First-principles data

At the r2SCAN meta-GGA level, BaInTe2F (P4/mmm) shows an electronic DOS in a window of about ±0.2 eV centered on the Fermi energy of 0.300 states/eV per atom, a modulus of rigidity (Hill average) of 21.57 GPa, a modulus of elasticity (Hill average) of 56.03 GPa, a stiffness matrix element C11 of 88.73 GPa, a stiffness matrix element C12 of 27.81 GPa and a stiffness matrix element C13 of 23.26 GPa. At the HSE06 hybrid DFT level, LaRuPb (P4/nmm) shows a bulk modulus K of 66 GPa. According to B1WC, RuAgF6 (P-31c) (at 5 GPa) has a magnetic moment per atom of 0.4 Bohr magnetons per atom. At the r2SCAN+D3(BJ) level, W2VSe4Te2 (P3m1) ((0001)-plane biaxial strain: -3%, cell clamped out of plane) shows a magnetic moment per atom of 0.1 Bohr magnetons per atom. As measured, Sc3InN (Pm-3m) has a = 4.448 Å (diffraction). According to r2SCAN meta-GGA, antiperovskite Sc3InN (Pm-3m) has a cell parameter a of 4.455 Å, a mass per unit volume of 4.954 g/cm^3 and a mean nearest-neighbour (NN) spacing of 2.412 Å. According to DFT (PBEsol), MnFePtNi (Pmmm) has a ΔHf of -0.1 eV atom⁻¹. According to DFT (PBEsol), Hf2Ta7C6 (P1) has a cell volume per atom of 13 Å³ per atom. According to DFT (PBEsol), Hf4B3C (Pm-3m) has a bulk modulus K of 198 GPa. At the PBEsol+D3(BJ) level, In4P2BiSb (Pmm2) (-1% uniaxial strain parallel to [100]) shows a cell volume per atom of 30 Å³ per atom. At the rev-vdW-DF2 level, NbS2 (P-6m2) shows an electronic DOS in a window of about ±0.4 eV centered on the Fermi energy of 0.711 states/eV per atom. According to HSE06 hybrid DFT, InSe2 (P-3m1) has a cell volume per atom of 24 Å³ per atom. At the SOGGA level, CaS2C2O6F6 (R-3) (remark: doubtful: it includes the strain energy of another functional's geometry) shows a ΔHf of -1.8 eV atom⁻¹. According to TASK, Ta3WC3 (R3m) has an electronic DOS in a window of about ±0.2 eV centered on the Fermi energy of 0.429 states/eV per atom. At the GLLB-SC level, Cd4HgSTe4 (Cm) shows a calculated Eg^dir of 0.794 eV. According to DFT-LDA, Ca2La2Pd2CuAg (Cm) has an electronic DOS in a window of about ±0.2 eV centered on the Fermi energy of 0.708 states/eV per atom. At the DFT-LDA level, CBr3F3Ge (C2/m) (on the lattice of CCl3F3Ge) shows a conduction-band effective mass of 1.24 m_0. At the MACE-MPA-0 (machine-learned potential) level, Ni2CuAgIn2 (Amm2) shows a ΔHf of 0.0 eV atom⁻¹. According to DFT (PBEsol), Au7Ge (Fm-3m) has a ΔHf of 0.0 eV atom⁻¹. At the GFN1-xTB (tight binding) level, W3MoS8 (Imm2) (at 8 GPa) shows a directional harmonic mean hole mass ⟨1/mh*⟩⁻¹ of 0.536 m_0. According to r2SCAN meta-GGA, AuSbSe (C2/m) (at 2 GPa) has a cell volume per atom of 25 Å³ per atom. According to vdW-DF3-opt2, H8NC3Cl (P2_1/c) (uniaxially strained by +2.4% along [010], zero transverse strain) has a directional harmonic mean hole mass ⟨1/mh*⟩⁻¹ of 3.476 m_0. At the HISS level, MnO3Cl (Cmc2_1) (at 2 GPa) shows a calculated Eg^dir of 3.491 eV. According to mBEEF, monoclinic benzene (C6H6) (P2_1/c) (at 1.5 GPa) (remark: doubtful) has a directional harmonic mean hole mass ⟨1/mh*⟩⁻¹ of 2.461 m_0. At the PET-OMat-S (machine-learned potential) level, MnFe (Pmma) shows a cell volume per atom of 10 Å³ per atom. According to r2SCAN meta-GGA, orthorhombic copper zinc silicon selenide (at 0.5 GPa) has a strong-absorption onset (α = 10 μm⁻¹) of 2.588 eV, a spectral reflectance at 589 nm of 27.19 %, a real part of the complex refractive index at 589 nm of 3.161, an absorption index k at 589 nm of 0.229, a real part of the complex refractive index at 193 nm of 2.291 and an absorption index k at 193 nm of 1.992. According to DFT (PBEsol), sodium octafluorotantalate (C2/c) (under biaxial strain of -1% in the (100) plane) has an E_strain of 0.899 meV atom⁻¹ and a mean in-plane stress (negative in compression) of -0.729 GPa. According to DFT (PBEsol), Hf3Rh5 (Pbam) has a Debye temperature from elastic constants of 308.9 K. According to SCAN, WVSTe3 (P3m1) has a magnetic moment per atom of 0.2 Bohr magnetons per atom. At the HSE06 hybrid DFT level, Ca2CoZnO2S2 (P3m1) shows a calculated bandgap energy of 2.9 eV. According to DFT (PBEsol), FeB-type MnB (Pnma) has an electronic DOS in a window of about ±0.2 eV centered on the Fermi energy of 0.603 states/eV per atom, a degree of spin polarisation around EF of 31.24 %, a maximum site-projected spin moment of 1.815 μB, a magnetocrystalline anisotropy energy (MAE, easy axis positive) of 0.005 meV atom⁻¹, a magneto-crystalline anisotropy energy (MAE) per volume (positive values favour an easy axis) of 0.089 MJ/m³ and an orbital moment of the most magnetic element of 0.018 μB. According to SevenNet-l3i5 (machine-learned potential), Rb2TiCl5 (P4/mmm) has a modulus of rigidity (Hill average) of 4.40 GPa, a modulus of elasticity (Hill average) of 11.62 GPa, a stiffness matrix element C11 of 18.31 GPa, a stiffness matrix element C12 of 1.77 GPa, a stiffness matrix element C13 of 5.99 GPa and a stiffness matrix element C33 of 44.00 GPa. At the AM05 level, YCdAl4 (F-43m) shows a ΔHf of -0.2 eV atom⁻¹.